Calculated properties

Formula  Symmetry  System  Functional  Calculated band-gap energy [eV]  experiment
C5Si7  No. 156  -  PW91  0.00  -
CdZnSeS  No. 25  (001) in-plane biaxial strain of -3%  GW (G0W0 from PBE)  1.58  Cd0.5Zn0.5S0.5Se0.5 (wurtzite, P63mc): band gap 2.45 eV (film, 300 K, optical transmission)
InGa2P2As  No. 44  +2.4% strain applied along the [100] axis  GW (G0W0 from PBE)  1.47  -
WMoTe4  P-6m2  -  PBE0@PBE  1.78  -